First-principles data

Crystal, Space group, System, Functional, Remark, Result, observed
Lu2Fe4SnSi3, Pma2, -, GGA-PBE, -, magnetization M 0.0 μB/atom, -
La2YAlO6, P-6m2, -, AM05, doubtful, hole effective mass (harmonic mean over directions) 2.401 mₑ, -
rock-salt lead sulfide, -, -, GGA-PBE, without LO-TO splitting, top zone-centre optical mode 43 cm^-1, highest zone-centre phonon = 65 cm⁻¹ (at 300 K)
NbCu, Pm-3m, -, PET-OMAD-S (machine-learned potential), -, single-crystal elastic constant C11 120.3 GPa; single-crystal elastic constant C12 194.0 GPa; single-crystal elastic constant C44 53.56 GPa, -
In6Se5S, Cm, -, r2SCAN+D3(BJ), -, electron band mass 0.13 mₑ, -
In2Te5, I4/m, -, GGA-PBE, -, volume 37 A^3/atom, In2Te5 (C2/c): volume = 35.19 Å³/atom (diffraction)
PbFeZr2O6, P4/mmm, -, GGA-PBEsol, -, E_form -2.1 eV atom⁻¹, -
Ge2MoCrTe6, -, "sheet, +1% biaxial strain in its plane", GGA-PBE, -, nearest-neighbor distance averaged over all atoms 2.636 angstrom; height difference Δz between the highest and lowest atoms 3.453 angstrom; shortest bond length from Ge to its first coordination sphere 2.417 angstrom; distance from germanium to the furthest atom in its first coordination sphere 2.646 angstrom, -
ZrSnHf2Si2O12, C2, -1% uniaxial strain along [010], DFT-LDA, -, "energy relative to the unstrained structure 0.269 meV atom⁻¹; uniaxial stress (+ tensile, − compressive) -0.386 GPa", -
MgAg2In, Fm-3m, -, GGA-PBEsol, -, volume 18 A^3/atom, -
RuNiAl2, P4/mmm, under biaxial strain of +3% in the (001) plane, PET-OMat-S (machine-learned potential), -, lowest Γ-point phonon frequency excluding acoustic modes (imaginary reported as negative) 141.9 cm^-1, -
PrTiO3, R-3c, -, GGA-PBE, -, length of lattice vector a 5.583 angstrom; cell parameter along the c axis 13.56 angstrom; volumetric mass density 6.443 g/cm3; nearest-neighbor distance averaged over all atoms 2.090 angstrom; shortest bond length from Ti to its first coordination sphere 1.993 angstrom; distance from titanium to the furthest atom in its first coordination sphere 1.993 angstrom, -
ordered Cd0.375Zn0.625O, Pm, -, MACE-MPA-0+D3(BJ) (machine-learned potential), -, E_form -1.4 eV atom⁻¹, -
tetragonal lead titanate, -, at 8 GPa, r2SCAN meta-GGA, doubtful, electron band mass 0.74 mₑ, -
TaSSe, -, "sheet, on the lattice of MoSSe", MS2, -, D(E) averaged from about 0.2 eV below to about 0.2 eV above EF 0.810 states/eV per atom, -
K2MgPbO4, F-43m, -, GGA-PBE, -, E_form -1.3 eV atom⁻¹, -
γ′-TiNi3, -, -, DFT-LDA, -, volume 11 A^3/atom, TiNi3 (P63/mmc): volume = 11.67 Å³/atom (diffraction)
Sr2TiSnO6, I4/m, constrained to the Sr2ZrSnO6 lattice, GGA-PBE, -, lowest Γ-point phonon frequency excluding acoustic modes (imaginary reported as negative) -50.26 cm^-1; ⟨ε∞⟩ 5.223; isotropically averaged refractive index n(λ → ∞) 2.285; extraordinary minus ordinary refractive index 0.014, -
WSTe, P3m1, -, rVV10, -, volumetric mass density 8.529 g/cm3; nearest-neighbor distance averaged over all atoms 2.564 angstrom; length of lattice vector a 3.392 angstrom; cell parameter along the c axis 6.713 angstrom; mean distance d_avg of the 3 nearest atoms from the W site 2.443 angstrom, -
K4PbP2, R-3m, -, GGA-PBEsol, -, lowest Γ-point phonon frequency excluding acoustic modes (imaginary reported as negative) -120.3 cm^-1, -
delafossite AgTaN2, R-3m, +1% biaxial strain in the (11-20) plane, r2SCAN meta-GGA, -, calculated E_gap 1.1 eV, -
CdSiAs2 (cadmium silicon arsenide), I-42d, constrained to the ZnSiAs2 lattice, GGA-PBE, doubtful, εs 14, -
MgAl2HfO6, R32, -, vdW-DF-C09, doubtful: it includes the strain energy of another functional's geometry, E_form -3.3 eV atom⁻¹, -
BaAlGeH, P3m1, -1.5% axial strain in the [0001] direction, GGA-PBEsol, doubtful, ⟨ε∞⟩ 15.71; isotropically averaged refractive index n(λ → ∞) 3.963, -